DFT results

Formula  Space group  System  Method  Remark  Calculated E_gap [eV]  measured
Ge3Si2C  P3m1  at 2 GPa  HSE06  -  0.00  -
V2PdAuS4  P312  under uniaxial strain of -0.5% in the [0001] direction  PBEsol  -  0.00  -
KV2S2O  P4/mmm  -  HSE06  -  0.00  -
CrCoPt6  P4mm  +2% biaxial strain in (001), no Poisson relaxation  HSE06  -  0.00  -
corundum-type indium oxide  R-3c  shear strain of +4.5% between the [1-100] and [11-20] directions  BLYP  -  0.49  unstrained In2O3 (corundum (α), R-3c): optical gap 3.7 eV
Hg3Zn3Se4Te2  P3m1  +3% biaxial strain in (0001), no Poisson relaxation  B3LYP  doubtful: the k-mesh, or the interpolation on it, may be too coarse  0.39  -
Ca3NiN2O  P4/mmm  -  HSE06  not the ground state  1.95  -
TiW4Se10  P-3m1  -  MGGAC  -  0.00  -
RuCo2CuAl4  I4/mmm  (001) biaxial strain, ε = +0.75%  MS-PBEl  -  0.00  -
Cd5Hg2Se7  R3m  -  HSE06  -  0.81  -
TlGaSeTe  R3m  -  HSE06+D3(BJ)  -  0.16  -
La2YBiO4Te2  Amm2  -3% uniaxial strain along [010], other dimensions held  HSE06  -  1.77  -
enargite-type copper selenophosphate  -  (001) biaxial strain, ε = -3%  HSE06  -  1.19  Cu3PSe4 (Pmn21): optical gap 1.4 eV (at room temperature, by diffuse reflectance, on a powder)
HgCN2 (mercury(II) cyanamide)  P21/c  -  HSE06  -  3.13  -
InSc3N4  R3m  (0001) biaxial strain, ε = +3.6%  HSE06  -  2.70  -
Ga2Al5As4Bi3  R3m  on the lattice of Ga2Al5P4Bi3  PBEsol  -  0.00  -
SbSe  Imm2  (010) biaxial strain, ε = -3%  LAK  -  0.00  -
Cs2Cu2Cd2Se3S  Cm  -  r²SCAN  -  2.18  -
Ta2Co3Cu  R-3m  -  HSE06  -  0.00  -
Zr3Pt2NiGe3  P3m1  -  HSE06  -  1.17  -
C17H22B10  P-1  at 1.5 GPa  r2SCAN+D3(BJ)  -  1.95  -
Ca2Si3O8  C2/m  -1% biaxial strain in the (001) plane  B3PW91  -  6.70  -
CoMnVS4  Cm  UUD spin structure  PBEsol  -  0.00  -
Mo2O2ICl7  P1  at 0.5 GPa  HSE06  -  1.23  -